Simulation summary

B1 ScN by GGA-PBE -> electronic density of states near the Fermi level (within about 0.2 eV) 0.023 states/eV per atom, Hill-averaged shear modulus G_H 152.7 GPa, isotropic Young's modulus in the Voigt–Reuss–Hill (VRH) scheme 363.2 GPa, elastic stiffness c11 373.2 GPa, elastic stiffness c12 105.8 GPa, elastic stiffness c44 166.8 GPa
ordered Sn0.75Si0.25 [P3m1], -3% biaxial strain in the (0001) plane by PBE+D3 -> volume per atom 30.5 Å^3/atom
MgCd2Se3 [P21], -0.5% uniaxial strain along [010] by r²SCAN -> longest Cd–X distance (X = first-shell neighbor) 2.661 angstrom, mean strain normal to the load axis 0.176 %
ordered Ba0.5Sr0.5TiO3 [Imm2], +2.4% uniaxial strain along [100] by rigid-ion Morse (force field) (remark: doubtful) -> strain energy per atom 5.073 meV per atom, uniaxial stress (tension positive) 5.394 GPa
Gd2RhSi3 [P63/mmc] by PBE+U -> volume per atom 19.6 Å^3/atom
ScInO3 [Cc] by DFT-LDA -> effective mass of electrons 0.40 m₀
CsMo2O6 [Fd-3m] by PET-OMat-S (machine-learned potential) (remark: without LO-TO splitting) -> highest-frequency Γ mode without LO–TO splitting 502 1/cm
FeGa3 [P42/mnm] by GGA-PBEsol -> crystal density 7.067 g/cm^3, mean distance to the closest neighbouring atom 2.356 angstrom, a 6.200 angstrom, c lattice constant 6.479 angstrom, mean Fe-site bond distance (CN = 8) 2.414 angstrom [observed: a = 6.265, c = 6.557 Å (powder X-ray diffraction with Si internal standard)]